First-principles data

In the lab, MgF2 (P42/mnm) at ambient pressure shows a volume of 10.88 Å³/atom (diffraction). Within DFT (PBEsol), fluorite-type MgF2 (Fm-3m) (at 4 GPa) is found to have an average volume per atom of 9.6 A^3/atom.
Experimentally, GaO4P (P3121) has a volume of 12.60 Å³/atom (173 K, diffraction). GaO4P (I-4) was studied in DFT (PBEsol), where its average volume per atom equals 15.0 A^3/atom.